tetragonal CsO<sub>2</sub> [I4/mmm, tetragonal], substitutional Ba on the Cs site, 1 of 8 replaced by rSCAN (remark: doubtful) -> near-Fermi-level density of states (DOS, window half-width ≈ 0.4 eV) 1.188 states/eV per atom
ordered Ti<sub>0.5</sub>Zr<sub>0.5</sub>GeSi [F222, orthorhombic] by WC+SOC -> near-Fermi-level density of states (DOS, window half-width ≈ 0.4 eV) 0.373 states/eV per atom
IrCoAl4 [P4/mmm], neutral Ir vacancy, 24-atom cell by r²SCAN -> near-Fermi-level density of states (DOS, window half-width ≈ 0.4 eV) 0.389 states/eV per atom
HfTe<sub>2</sub> [P-3m1, trigonal], substitutional vanadium on the Hf site, 1 of 9 replaced by PBE -> near-Fermi-level density of states (DOS, window half-width ≈ 0.4 eV) 0.337 states/eV per atom, spin polarisation near the Fermi level 25.83 %, total magnetization of the cell 1.726 μ_B, max. atomic spin moment m<sub>s</sub> 1.833 μ_B
MoP [P3m1] by r²SCAN -> near-Fermi-level density of states (DOS, window half-width ≈ 0.4 eV) 0.374 states/eV per atom
L12 MnNi3 [Pm-3m] by LDA (VWN) -> near-Fermi-level density of states (DOS, window half-width ≈ 0.4 eV) 1.130 states/eV per atom, spin polarisation near the Fermi level 16.02 %, max. atomic spin moment m<sub>s</sub> 3.027 μ_B; vs experiment: ordered moment = 3.5 μB (for Mn, roughly)
ZrNbFe<sub>4</sub> [F-43m, cubic] by PBE -> near-Fermi-level density of states (DOS, window half-width ≈ 0.4 eV) 1.157 states/eV per atom, spin polarisation near the Fermi level -13.41 %, max. atomic spin moment m<sub>s</sub> 1.695 μ_B
ZrN [P-3m1] by LDA -> near-Fermi-level density of states (DOS, window half-width ≈ 0.4 eV) 0.360 states/eV per atom
beta′-TiNi<sub>2</sub>Al, neutral missing Al atom, 32 atoms per supercell by PBE -> near-Fermi-level density of states (DOS, window half-width ≈ 0.4 eV) 0.809 states/eV per atom
La [I4/mmm, tetragonal], substitutional Zr, 1 of 36 replaced by WC -> near-Fermi-level density of states (DOS, window half-width ≈ 0.4 eV) 1.592 states/eV per atom
SiSn [P1], neutral Sn vacancy (site 4 of 4), 32-atom cell by LDA -> near-Fermi-level density of states (DOS, window half-width ≈ 0.4 eV) 0.202 states/eV per atom
TaSiC<sub>2</sub> [P3m1, trigonal], neutral missing Si atom (site 3 of 3), 36 atoms per supercell by PBEsol -> near-Fermi-level density of states (DOS, window half-width ≈ 0.4 eV) 0.338 states/eV per atom
PtCuAl<sub>3</sub> [P3m1, trigonal], neutral Al-on-Cu antisite, 30 atoms per supercell by PBE -> near-Fermi-level density of states (DOS, window half-width ≈ 0.4 eV) 0.254 states/eV per atom
PdNi<sub>7</sub>Ge<sub>4</sub>Si<sub>4</sub> [Pm, monoclinic], neutral missing Ni atom (site 1 of 5), 32 atoms per supercell by PBEsol -> near-Fermi-level density of states (DOS, window half-width ≈ 0.4 eV) 0.306 states/eV per atom
Hf2ZrAl [Pmm2], Ti substituting for Al, 25% Ti by r²SCAN -> near-Fermi-level density of states (DOS, window half-width ≈ 0.4 eV) 0.859 states/eV per atom
ordered Hf<sub>0.75</sub>Zr<sub>0.25</sub>N [I4/mmm, tetragonal], substitutional C on the N site (next to 5 Hf and 1 Zr), 12.5% C-doped by r²SCAN -> near-Fermi-level density of states (DOS, window half-width ≈ 0.4 eV) 0.270 states/eV per atom
zinc-blende GaBi by PBE -> near-Fermi-level density of states (DOS, window half-width ≈ 0.4 eV) 0.149 states/eV per atom
TiTaSi2 [Immm], As substituting for Si, under +1% of biaxial strain in the (010) plane (on the ordered crystal's own axes), 1 in 16 by PBEsol -> near-Fermi-level density of states (DOS, window half-width ≈ 0.4 eV) 0.517 states/eV per atom
Li<sub>2</sub>AgP [P6<sub>3</sub>/mmc, hexagonal] by PBEsol -> near-Fermi-level density of states (DOS, window half-width ≈ 0.4 eV) 0.075 states/eV per atom
Ti<sub>3</sub>NbC<sub>2</sub> [Imm2, orthorhombic], neutral missing Ti atom (site 1 of 3), 24 atoms per supercell by r²SCAN -> near-Fermi-level density of states (DOS, window half-width ≈ 0.4 eV) 0.545 states/eV per atom
NbW<sub>2</sub>MoS<sub>8</sub> [P-6m2, hexagonal], substitutional P on the S site (site 1 of 4), 1 of 24 replaced by optB88-vdW (remark: doubtful) -> near-Fermi-level density of states (DOS, window half-width ≈ 0.4 eV) 0.265 states/eV per atom
ordered InSe<sub>0.75</sub>S<sub>0.25</sub> [Pm-3m, cubic] by SCAN -> near-Fermi-level density of states (DOS, window half-width ≈ 0.4 eV) 0.436 states/eV per atom
FeCo<sub>2</sub>B [Pnma, orthorhombic], substitutional Mn on the Fe site, 25% Mn-doped by WC -> near-Fermi-level density of states (DOS, window half-width ≈ 0.4 eV) 0.942 states/eV per atom, spin polarisation near the Fermi level -40.93 %, total magnetization of the cell 18.12 μ_B, max. atomic spin moment m<sub>s</sub> 2.578 μ_B
SnPtTe4 [P2/m], Ta substituting for Sn, 1 in 4 by r²SCAN -> near-Fermi-level density of states (DOS, window half-width ≈ 0.4 eV) 0.434 states/eV per atom
ZrPtS2Se2 [P-3m1], P substituting for Se (next to 3 Zr), 1 in 16 by r²SCAN -> near-Fermi-level density of states (DOS, window half-width ≈ 0.4 eV) 0.110 states/eV per atom
Ru<sub>3</sub>RhAl<sub>4</sub> [Im-3m, cubic] by r2SCAN+rVV10 -> near-Fermi-level density of states (DOS, window half-width ≈ 0.4 eV) 0.622 states/eV per atom
WTiSi<sub>2</sub> [Pmm2, orthorhombic], neutral missing Si atom (next to 6 Si, 2 Ti and 4 W), 32 atoms per supercell by r²SCAN -> near-Fermi-level density of states (DOS, window half-width ≈ 0.4 eV) 0.461 states/eV per atom
SrGa4 [I4/mmm], Cd substituting for Ga (4-fold site), 12.5% Cd by r²SCAN -> near-Fermi-level density of states (DOS, window half-width ≈ 0.4 eV) 0.245 states/eV per atom
Sn<sub>2</sub>GeSe<sub>6</sub> [P-3m1, trigonal], substitutional Nb on the Sn site, 1 of 8 replaced by r2SCAN+D3(BJ) -> near-Fermi-level density of states (DOS, window half-width ≈ 0.4 eV) 0.154 states/eV per atom
Ca<sub>2</sub>SnGe<sub>2</sub> [P4/mbm, tetragonal], substitutional Sb on the Ge site, 25% Sb-doped by MS2 -> near-Fermi-level density of states (DOS, window half-width ≈ 0.4 eV) 0.336 states/eV per atom
CrPd<sub>3</sub>Co<sub>2</sub>O<sub>6</sub> [C2/m, monoclinic] by r²SCAN -> near-Fermi-level density of states (DOS, window half-width ≈ 0.4 eV) 0.171 states/eV per atom, spin polarisation near the Fermi level -1.00 %, max. atomic spin moment m<sub>s</sub> 2.765 μ_B
TiSb<sub>2</sub> [I4/mcm, tetragonal], neutral Ti self-interstitial, 24 atoms per supercell by PBEsol -> near-Fermi-level density of states (DOS, window half-width ≈ 0.4 eV) 0.590 states/eV per atom